* cubic SnOS (P2<sub>1</sub>3, cubic): r2SCAN meta-GGA calculated E<sub>g</sub> 0.6 eV
* orthorhombic AlBN<sub>2</sub> (Pmm2, orthorhombic), at p = 4.5 GPa: PBE0 calculated E<sub>g</sub> 4.5 eV
* kotulskite (palladium monotelluride): DFT (PBEsol) volume 21 A^3/atom [measured: volume = 21.17 Å³/atom (diffraction)]
* 2H-Si<sub>0.5</sub>Ge<sub>0.5</sub>: DFT (PBEsol) volume 21 A^3/atom
* tetragonal PtBe<sub>12</sub> (I4/mmm, tetragonal), +2.25% [001] uniaxial strain: DFT (PBEsol) electronic density of states near the Fermi level (within about 0.4 eV) 0.155 states/eV per atom
* ordered Mg<sub>0.5</sub>Cd<sub>0.5</sub>Cl<sub>2</sub>, 2D slab, uniaxial ΔL/L<sub>0</sub> = +1% along the in-plane direction orthogonal to a shortest lattice vector: HSE06@PBE calculated smallest valence-to-conduction band gap at the same k-point 5.811 eV
* LuIn3 (Pm-3m): DFT (PBEsol) volume 23 A^3/atom [measured: volume = 23.59 Å³/atom (diffraction)]
* K3Bi (Fm-3m), at 2 GPa: HSE06+D3(BJ) calculated smallest valence-to-conduction band gap at the same k-point 1.233 eV
* PbTiSe<sub>2</sub>Te<sub>2</sub>, 2D slab: MACE-MPA-0 (machine-learned potential) formation energy -0.5 eV atom⁻¹
* monoclinic ordered PtGe<sub>0.25</sub>Si<sub>0.75</sub> (Pm, monoclinic), +2% axial strain along [100] at fixed cross-section: PET-OMAD-S (machine-learned potential) energy relative to the unstrained structure 4.256 meV atom⁻¹, uniaxial stress σ (positive in tension) 4.396 GPa
* Ti4C3N (Pm-3m), +3% uniaxial strain along [001]: DFT (PBEsol) volume 10 A^3/atom
* trigonal Sn<sub>3</sub>SrBa<sub>2</sub>O<sub>9</sub> (P-3m1, trigonal): DFT (PBE) density ρ 6.615 g/cm³, average nearest-neighbor distance 2.249 Å, unit cell dimension a 5.890 Å, length of lattice vector c 7.206 Å, mean bond length between the Sn site and its 6 nearest neighbours 2.082 Å
* orthorhombic TiSnBa<sub>2</sub>O<sub>6</sub> (Amm2, orthorhombic), +1% (001) biaxial strain: PET-MAD-S 1.6 (machine-learned potential) energy relative to the unstrained structure 2.666 meV atom⁻¹, mean in-plane stress σ<sub>∥</sub> (positive = tensile) 3.087 GPa
* rhombohedral ordered ZnSe<sub>0.5</sub>Te<sub>0.5</sub> (R3m, rhombohedral): DFT-LDA bulk modulus K 61 GPa
* orthorhombic PtCr<sub>4</sub>Si (Pccm, orthorhombic): DFT (PBE) volume 13 A^3/atom
* monoclinic TiMo<sub>2</sub>S<sub>6</sub> (C2/m, monoclinic): DFT-LDA formation energy -1.3 eV atom⁻¹
* monoclinic SnGeS<sub>2</sub>Se<sub>2</sub> (Pm, monoclinic): PET-OMAD-S+D3(BJ) (machine-learned potential) G<sub>VRH</sub> 23.60 GPa, Young's modulus (Voigt–Reuss–Hill average) 60.85 GPa, isotropic Poisson ratio (VRH) 0.289
* monoclinic Ge<sub>2</sub>ZrTiO<sub>8</sub> (P2, monoclinic): MACE-MPA-0+D3(BJ) (machine-learned potential) volume 12 A^3/atom
* Hg2TeS (Fmmm), at 4 GPa: PET-OMat-S (machine-learned potential) volume 25 A^3/atom
* tetragonal TiHf<sub>2</sub>C<sub>3</sub> (I4/mmm, tetragonal): PET-OMat-S (machine-learned potential) wavenumber of the lowest-lying optical phonon at the Brillouin zone centre (negative if imaginary) 128.7 1/cm
* rutile titanium dioxide (P4<sub>2</sub>/mnm, tetragonal), in the MoO<sub>2</sub> lattice: DFT (PBE) average nearest-neighbor distance 2.025 Å, mean bond length between the Ti site and its 6 nearest neighbours 2.038 Å
* cubic titanium orthosilicate (TiSiO<sub>4</sub>) (F-43m, cubic): DFT (PBEsol) (remark: doubtful) reciprocal of the direction-averaged inverse hole effective mass 1.641 mₑ
* monoclinic W<sub>6</sub>C<sub>5</sub> (C2/m, monoclinic): PET-OMat-S (machine-learned potential) volume 11 A^3/atom
* orthorhombic AlGa<sub>2</sub>As<sub>2</sub>Sb (Imm2, orthorhombic), -2.25% [100] uniaxial strain: r2SCAN meta-GGA wavenumber of the lowest-lying optical phonon at the Brillouin zone centre (negative if imaginary) 60.87 1/cm
* cubic carbon (C) (Ia-3, cubic), under biaxial strain of +2.4% in the (110) plane, other dimensions fixed: r2SCAN meta-GGA reciprocal of the direction-averaged inverse hole effective mass 0.466 mₑ, energy relative to the unstrained structure 21.36 meV atom⁻¹, mean in-plane stress σ<sub>∥</sub> (positive = tensile) 24.53 GPa [measured: unstrained C (diamond, Fd-3m): hole mass = 0.75 m_e (300 K, density-of-states)]
* monoclinic AlSc<sub>3</sub>Y<sub>2</sub>N<sub>6</sub> (Cm, monoclinic): rev-vdW-DF2 (remark: doubtful: it includes the strain energy of another functional's geometry) formation energy -1.8 eV atom⁻¹
* tetragonal Cu<sub>2</sub>AgPd (P4/mmm, tetragonal): DFT (PBEsol) volume 13 A^3/atom
* orthorhombic Al<sub>2</sub>InP<sub>3</sub> (Pmm2, orthorhombic), +2% [010] uniaxial strain: HSE06@PBE calculated E<sub>g</sub> 2.1 eV
* tetragonal ZrHfBa<sub>2</sub>O<sub>6</sub> (P4/mmm, tetragonal): DFT (PBEsol) formation energy -3.4 eV atom⁻¹
* monoclinic AlIn<sub>6</sub>As<sub>7</sub> (Cm, monoclinic), +0.8% [100] uniaxial strain: DFT (PBEsol) calculated E<sub>g</sub> 0.0 eV
* BiSbTe3, sheet, +1.6% biaxial strain in its plane: DFT (PBEsol) energy relative to the unstrained structure 3.629 meV atom⁻¹, mean in-plane 2D stress (positive = tensile) 1.105 N/m
* trigonal YLiSeTe (P3m1, trigonal): DFT (PBE) volume 26 A^3/atom